We ran rVV10 on La<sub>2</sub>SnI<sub>2</sub> (space group R-3m) and found that its calculated band gap is 0.21 eV. We ran WC on Ba<sub>2</sub>MnZn<sub>2</sub>As<sub>2</sub>O<sub>2</sub> (space group I4/mmm) (alternating spin-up and spin-down (001) planes) and found that its calculated band gap is 0.00 eV. When Cu<sub>2</sub>CrGaO<sub>4</sub> (space group P-3m1) (moments aligned ↑↑↓) is calculated with r2SCAN, the calculated band gap is 1.53 eV. Measurements on CuGa0.5Cr0.5O2 (alloy, rhombohedral delafossite, R-3m) find a band gap of 2.86 eV (film, 10 K, UV-Vis transmittance). We ran HSE03 on TaNb<sub>2</sub>Mo<sub>2</sub>W<sub>6</sub> (space group Cm) (-2% isotropic strain within the (100) plane) and found that its calculated band gap is 0.00 eV. We ran rSCAN on AuVTe2 (space group R-3m) (at 15 GPa) and found that its calculated band gap is 0.00 eV. When Pb<sub>2</sub>SnZnSe<sub>4</sub> (space group Pm) is calculated with r2SCANh, the calculated band gap is 1.79 eV. We ran PBEsol on Ti5CuNi2 (space group P42/mmc) and found that its calculated band gap is 0.00 eV. When LaNi2AsN (space group Cmcm) (+4.5% shear strain between [001] and [010]) is calculated with WC, the calculated band gap is 0.00 eV. Experimentally, unstrained LaNi2AsN (Cmcm) has a band gap of 0 eV (metallic, no gap). When La<sub>2</sub>PtP<sub>2</sub> (space group P6<sub>3</sub>/mmc) (lattice fixed to that of La<sub>2</sub>PtAs<sub>2</sub>) is calculated with HSE06, the calculated band gap is 0.00 eV. We ran r2SCAN0 on Cu<sub>6</sub>V<sub>2</sub>S<sub>4</sub>TeSe<sub>3</sub> (space group Cm) (+1% isotropic strain within the (001) plane) and found that its calculated band gap is 2.44 eV. We ran LDA on C<sub>16</sub>H<sub>11</sub>N<sub>3</sub> (space group P-1) (external pressure of 2 GPa) and found that its calculated band gap is 1.62 eV. When YLiO2 (space group P63/mmc) is calculated with RS-DDH, the calculated band gap is 5.89 eV.